## Sc2NbVO8 (I-4m2)
MACE-MPA-0 (machine-learned potential) results
remark: without LO-TO splitting
top zone-centre optical mode: 910 1/cm

## CaPtN (No. 131)
GGA-PBEsol results
bulk modulus: 118 GPa

## PtCo3Pd (No. 44), cell parameters taken from FeCo3Pd
HISS results
magnetic moment: 1.37 Bohr magnetons per atom

## VWSi2C4 (No. 156)
r²SCAN-L results
density of electronic states g(E) within roughly 0.2 eV on either side of the Fermi level: 0.321 states/eV per atom

## ZrSn3S7Te (No. 156), uniaxial strain ε = +1.6% along [1-100]
r²SCAN+rVV10 results
mean transverse normal strain: -0.433 %

## barium pyroarsenate (Ba2As2O7) (No. 12)
HSE06 results
volume: 18.5 Å³ per atom

## LiTlTiF6 (P312), +3% biaxial strain in the (0001) plane
HSE06 results
calculated min. direct gap: 5.174 eV
E_strained − E_unstrained: 3.661 meV atom⁻¹
average of the two in-plane principal stresses (tension taken as positive): 1.501 GPa

## ZnHg4S2Se3 (No. 119)
HSE06 results
calculated min. direct gap: 0.278 eV

## HfAgCuAl (No. 216)
MS1 results
density of electronic states g(E) within roughly 0.2 eV on either side of the Fermi level: 0.310 states/eV per atom
mean Fermi speed: 7.661 10⁵ m/s

## Pb2ZrSnO6 (No. 123)
GGA-PBEsol results
volume: 13.9 Å³ per atom

## NiCo2Ge2 (No. 127)
SG4 results
volume: 11.9 Å³ per atom

## Sc3SbIn2F14 (Imm2), at 10 GPa
GGA-PBEsol results
conduction-band effective mass: 2.89 m_e

## Cd5Se4Te (No. 160), ε_biax = +1% in the (11-20) plane
r²SCAN results
E_strained − E_unstrained: 1.180 meV atom⁻¹
average of the two in-plane principal stresses (tension taken as positive): 0.751 GPa

## Rb2CaHgF6 (Fm-3m)
r²SCAN results
conduction-band effective mass: 0.69 m_e

## tetracyanoethylene (C6N4) (No. 215)
rVV10 results
isotropic aggregate VS: 10.10 km s⁻¹
Debye temperature derived from elastic moduli: 1753 K

## PdRu8 (No. 139)
MACE-MPA-0 (machine-learned potential) results
volume: 14.2 Å³ per atom

## Co2HfGe2 (No. 139)
r²SCAN results
volume: 14.1 Å³ per atom

## C6H14N4O4Te2 (P-1), at 2 GPa
HSE06+D3(BJ) results
calculated min. direct gap: 2.464 eV

## Ir4BSi (C2/m)
r²SCAN+rVV10 results
density of electronic states g(E) within roughly 0.2 eV on either side of the Fermi level: 0.541 states/eV per atom

## C32H34N2O2S2 (No. 2), external pressure of 4.5 GPa
SCC-DFTB+LJ (tight binding) results
calculated min. direct gap: 1.273 eV

## Zn5S4Te (I-4)
LDA results
volume: 20.0 Å³ per atom

## RuCo2PtRh2Al6 (Pmm2)
HSEsol results
volume: 12.4 Å³ per atom

## Se (C2/m), at 6 GPa
rev-vdW-DF2 results
unit-cell parameter a: 8.471 angstrom
lattice constant b: 8.226 angstrom
lattice parameter c: 5.274 angstrom
ρ: 6.230 g/cm^3
experiment: Se (phase not stated) at ambient pressure: density = 4.79 g/cm³ (given as specific gravity)

## Ru2CuAl6 (No. 12), uniaxial strain ε = +2.4% along [100]
r²SCAN results
unit-cell parameter a: 9.165 angstrom
lattice constant b: 3.117 angstrom
lattice parameter c: 9.337 angstrom
ρ: 5.675 g/cm^3
average nearest-neighbor distance: 2.570 angstrom
shortest Al–neighbor distance in the first coordination shell: 2.552 angstrom

## CsNa2As (No. 59)
PBEsol+D3 results
remark: doubtful: the gap is so narrow that the bands may be inverted
conduction-band effective mass: 0.09 m_e

## KAu2P (No. 122), (001)-plane biaxial strain: +1.5%, cell clamped out of plane
r²SCAN results
conduction-band effective mass: 0.17 m_e

## KNaZnCdSbAs (No. 156)
GW (G₀W₀@HSE06) results
calculated bandgap energy: 0.97 eV

## Ba2CuO2Cl2 (No. 139)
LAK results
remark: doubtful: it includes the strain energy of another functional's geometry
ΔHf: -2.43 eV/atom

## LaPtBiO (No. 129)
MACE-MPA-0 (machine-learned potential) results
remark: doubtful: it relaxed to a cell whose proportions differ from the given one's by over 8%
second-order elastic constant C44: 15.62 GPa
ν_VRH: 0.363
polycrystalline longitudinal elastic wave velocity vl: 2.428 km s⁻¹
isotropic aggregate VS: 1.127 km s⁻¹
Debye temperature derived from elastic moduli: 135.2 K

## huanzalaite (magnesium tungstate)
r²SCAN+rVV10 results
calculated min. direct gap: 3.813 eV
experiment: band gap = 4.06 eV (wolframite, monoclinic)

## Ca2Si3O8 (No. 12), ε_biax = +1% in the (001) plane
TM results
median energy of optical transitions: 11.82 eV
E_strained − E_unstrained: 1.327 meV atom⁻¹
average of the two in-plane principal stresses (tension taken as positive): 2.299 GPa

## ZrPd5Zn (No. 123)
GGA-PBEsol results
bulk modulus: 162 GPa